Os<sub>5</sub>Re<sub>4</sub>B (P-3m1, No. 164)
functional: r2SCAN
ρ: 21.03 g/cm3
decomposition energy (negative if stable): 28 meV per atom
atomization energy per atom: 7.72 eV per atom
D(E<sub>F</sub>): 0.48 per eV per atom

YSc2N3 (P-3m1)
functional: HSE06
average volume per atom: 12.4 A^3/atom

VTi<sub>2</sub>TeSe<sub>4</sub> (P-1, No. 2)
functional: r2SCAN+rVV10
ρ: 5.61 g/cm3
decomposition energy (negative if stable): 14 meV per atom
atomization energy per atom: 4.67 eV per atom
D(E<sub>F</sub>): 0.30 per eV per atom

PtSi<sub>2</sub>As<sub>4</sub> (P-3, No. 147)
functional: r2SCAN+rVV10
average volume per atom: 21.1 A^3/atom

Zn<sub>3</sub>Pr(210) slab (Pnma, No. 62)
functional: r2SCAN
E<sub>vac</sub> − E<sub>F</sub>: 3.38 eV

GaBiCaO<sub>4</sub> (Pbca, No. 61), spin-unpolarized
functional: r2SCAN+U
formation energy from the elements: -2.27 eV per atom

BPF<sub>6</sub> (P1, No. 1)
functional: r2SCAN+rVV10
average volume per atom: 13.8 A^3/atom

TcO3 (Pm-3m)
functional: PBEsol+DMFT at 600 K, paramagnetic
ratio of the DMFT effective mass to the band mass: 1.11
DMFT electronic specific heat coefficient per formula unit: 2.8 mJ/(mol K²)
largest DMFT instantaneous on-site magnetic moment (z component): 1.68 μ_B
maximum persistent local magnetic moment along one axis in the paramagnetic state (DMFT): 0.09 μ_B
DMFT gap in the paramagnetic phase: 0.0 eV

ScYTe<sub>3</sub> (R-3, No. 148)
functional: r2SCAN+rVV10
net magnetization: 0.00 μ_B/atom

MgMo2N4 (Pmma)
functional: r2SCAN
remark: the magnetic order is undecided
net magnetization: 0.12 μ_B/atom

Hf<sub>2</sub>NaBO<sub>6</sub> (P2<sub>1</sub>/c, No. 14)
functional: r2SCAN
average volume per atom: 11.6 A^3/atom

Nd2ZrVO6 (P21/c), (11-2) surface
functional: r2SCAN
remark: may be polar
surface energy σ: 1.52 J m-2

hafnium(IV) oxide (HfO<sub>2</sub>) (Pca2<sub>1</sub>, No. 29)
functional: HSE06
calculated smallest valence-to-conduction band separation at the same k-point: 6.33 eV
experiment: HfO2 (monoclinic, P21/c): smallest direct gap = 5.61 eV (powder, 300 K, diffuse reflectance)

Mn<sub>3</sub>CaO<sub>4</sub> (P2<sub>1</sub>2<sub>1</sub>2, No. 18)
functional: r2SCAN
max. atomic moment: 4.11 μ_B
magnetization: 0.00 T
energy advantage of parallel spin alignment over the best alternative arrangement: -147.8 meV per magnetic atom

iron(III) oxide bromide (FeOBr) (Pca2<sub>1</sub>, No. 29)
functional: r2SCAN+U
max. atomic moment: 3.71 μ_B
magnetization: 0.00 T
energy advantage of parallel spin alignment over the best alternative arrangement: -189 meV per magnetic atom

tetragonal perovskite strontium zirconium trioxide(112) slab
functional: r2SCAN
surface energy σ: 1.35 J m-2

RuNi<sub>2</sub>Mg<sub>2</sub>Li<sub>3</sub>O<sub>8</sub> (Cmm2, No. 35)
functional: r2SCANh
ρ: 4.84 g/cm3
decomposition energy (negative if stable): 32 meV per atom

PdNi<sub>2</sub>F<sub>6</sub> (P4<sub>2</sub>/mnm, No. 136)
functional: HSE06
max. atomic moment: 1.76 μ_B
magnetization: 0.00 T
energy advantage of parallel spin alignment over the best alternative arrangement: -27 meV per magnetic atom

CrRhSn2 (P-3m1)
functional: r2SCAN
ρ: 8.47 g/cm3
decomposition energy (negative if stable): 28 meV per atom
atomization energy per atom: 4.14 eV per atom
D(E<sub>F</sub>): 0.30 per eV per atom

VMg<sub>2</sub>CaO<sub>4</sub> (R-3m, No. 166)
functional: r2SCAN+U
bulk modulus B<sub>0</sub>: 154 GPa

Tl<sub>8</sub>KSbTe<sub>6</sub> (I4/m, No. 87)
functional: r2SCAN+rVV10
formation energy from the elements: -0.42 eV per atom

OsTh<sub>2</sub>H<sub>3</sub>O<sub>2</sub> (Immm, No. 71)
functional: r2SCAN+rVV10
modulus of rigidity: 50 GPa
modulus of elasticity: 135 GPa

Ru<sub>7</sub>C (P2<sub>1</sub>, No. 4)
functional: r2SCAN
ρ: 11.68 g/cm3
decomposition energy (negative if stable): 197 meV per atom
atomization energy per atom: 6.26 eV per atom
D(E<sub>F</sub>): 1.03 per eV per atom

K<sub>8</sub>SrCaW<sub>4</sub>ReO<sub>24</sub>As (P1, No. 1)
functional: HSE06
formation energy from the elements: -2.19 eV per atom